Simulation summary

When Sn7ZnO8 [Pmm2] (-1.5% biaxial strain in the (001) plane) is calculated with PET-OMat-S+D3(BJ) (machine-learned potential), the energy difference ΔE with respect to the unstrained lattice is 4.027 meV atom⁻¹ and the mean biaxial stress (tension positive) is -2.583 GPa.
We ran PET-OMat-S (machine-learned potential) on WMoPt₃Al₇ [#149] ((112̄0) plane strained biaxially by -4.5%) and found that its volume per atom is 14.7 Å³ per atom.
We ran r2SCAN+rVV10 on TeCrO6 [Amm2] and found that its DOS within ~0.2 eV of EF is 0.120 states/eV per atom.
We ran PW91 on BiIn₃O₆ [#146] ((112̄0) plane strained biaxially by -1.2%) and found that its me* is 0.89 mₑ.
We ran WC on antimony arsenide (SbAs) [#160] ([112̄0], [0001] shear strain component = +4.5%) and found that its DOS within ~0.2 eV of EF is 0.105 states/eV per atom.
We ran PBEsol+D3 on Zn2HgSeTe2 [I-4m2] and found that its formation energy from the elements is -0.22 eV per atom.
When In₈Te₃Se₃S₂ [#6] ((001) plane strained biaxially by -1%) is calculated with r2SCAN+D3(BJ), the theoretical Eg (direct) is 0.899 eV.
Experimentally, unstrained In2O3 (Ia-3) has a volume of 12.94 Å³/atom (diffraction). We ran PET-OMAD-S (machine-learned potential) on bixbyite diindium trioxide [#206] ((001) plane strained biaxially by -3%) and found that its volume per atom is 12.7 Å³ per atom.
When Ti₃Pd₄NiSi₈ [#6] (-1% [100] uniaxial strain) is calculated with DFT-PBE, the DOS within ~0.4 eV of EF is 0.434 states/eV per atom, the energy difference ΔE with respect to the unstrained lattice is 0.688 meV atom⁻¹ and the longitudinal stress in uniaxial tension (+) or compression (−) is -1.440 GPa.
When ZrTi₅N₄O₆ [#8] ((001) plane strained biaxially by +0.5%) is calculated with DFT-PBE, the volume per atom is 12.2 Å³ per atom.
We ran r2SCAN+rVV10 on Ba₃Ti₂PbO₉ [#65] and found that its hole effective mass (harmonic mean over directions) is 1.427 mₑ.
We ran AM05 on CaCu5-type SrCu₅ [#191] and found that its DOS within ~0.2 eV of EF is 0.482 states/eV per atom.
When B4P2AsSb [Pmm2] (-1% uniaxial strain along [001]) is calculated with GFN1-xTB (tight binding), the energy difference ΔE with respect to the unstrained lattice is 0.917 meV atom⁻¹ and the longitudinal stress in uniaxial tension (+) or compression (−) is -2.210 GPa.
We ran DFT (r2SCAN) on SnSi₅ [#156] and found that its lowest zone-center optical phonon frequency (negative if imaginary) is 73.99 1/cm.
We ran DFT (r2SCAN) on WRuCuAl [#47] (5 GPa) and found that its volume per atom is 13.7 Å³ per atom.
When In₂Sc₃N₅ [#12] is calculated with DFT-PBEsol, the me* is 0.54 mₑ.